First-principles data

| crystal | symmetry | system | functional | remark | V/N [Å³ per atom] | measured |
|---|---|---|---|---|---|---|
| cubic scandium nitride | - | -3.6% uniaxial strain along [110] | PET-OMat-S (machine-learned potential) | - | 11 | unstrained ScN (Fm-3m): volume = 11.39 Å³/atom (diffraction) |
| Mo₃Mn₃IrPd | Pm | - | DFT (LDA) | - | 13 | - |
| fcc cesium | - | - | DFT (r2SCAN) | doubtful | 123 | Cs (Im-3m): volume = 110.45 Å³/atom (5 K, diffraction) |
| RbAu₃NI | P3m1 | - | PET-OMAD-S (machine-learned potential) | - | 29 | - |
| A15 Nb₃Si | - | at 6 GPa | PET-OMAD-S (machine-learned potential) | - | 16 | Nb3Si (Pm-3m) at ambient pressure: volume = 18.79 Å³/atom (diffraction) |
| Pt₆GeSi₂ | P6̄2m | +2% biaxial strain in the (0001) plane | DFT (PBE) | - | 15 | - |
| CdSb | Pbca | - | r²SCAN+rVV10 | - | 29 | volume = 28.46 Å³/atom (diffraction) |
| Ir₂TlSi₂ | P3̄m1 | - | PET-OMat-S (machine-learned potential) | - | 17 | - |
| NaGaSSe | R3m | - | r²SCAN+D3(BJ) | - | 20 | - |
| La2NiTiS6 | Fm-3m | - | DFT (PBE) | - | 20 | - |
| InB₃N₄ | C2/m | - | rev-vdW-DF2 | - | 11 | - |
| TaV₂MoO₆ | R3 | -0.5% uniaxial strain along [0001] | CHGNet 0.3.0 (machine-learned potential) | doubtful: it relaxed to a cell whose proportions differ from the given one's by over 8% | 12 | - |